Computed values

At the HISS level, stannite Cu2HgGeS4 (space group I-42m) shows a computed smallest direct gap of 1.652 eV. When Cu2HgGeS4 (high-temperature orthorhombic, Pmn21) is measured, the band gap is 1.6 eV.

At the DFT (r2SCAN) level, ZrTi3O8 (space group Pm) (+2.4% uniaxial strain along [010], other dimensions held) (remark: doubtful) shows a mean electron mass of 3.98 electron masses.

According to DFT (r2SCAN), CrRh2 (space group I4/mmm) has a density of states within about 0.2 eV of the Fermi level of 0.938 states/eV per atom, a mean Fermi velocity of 4.583 10⁵ m/s, a shear modulus (Hill average) of 141.9 GPa, a Young's modulus (Hill average) of 363.1 GPa, an elastic constant C11 of 530.5 GPa and an elastic constant C12 of 107.4 GPa.

According to r2SCAN+rVV10, FeSn2 (space group Fddd) has a volume of 19 Å³ per atom. In the lab, FeSn2 (I4/mcm) shows a volume of 18.97 Å³/atom (diffraction).

At the hybrid DFT (HSE06) level, CsLaPbF6 (space group P31c) (P3 order with 100% unlike pairs) shows a density of 6.179 g/cm³, a mean distance to the nearest neighbour of 2.467 Å, a lattice constant a of 6.859 Å and a lattice constant c of 7.822 Å.

At the DFT (r2SCAN) level, Y4Ni4Ga (space group C2/m) shows an elastic Debye temperature of 242.1 K.

According to DFT (PBEsol), Ti2Co3Ag2 (space group R3m) has a density of states within about 0.2 eV of the Fermi level of 1.166 states/eV per atom, a spin polarisation near the Fermi level of -25.21 % and a largest spin moment on one atom of 1.808 μB.

At the DFT (PBEsol) level, GaNbO4 (space group P1) shows a computed band gap of 2.5 eV.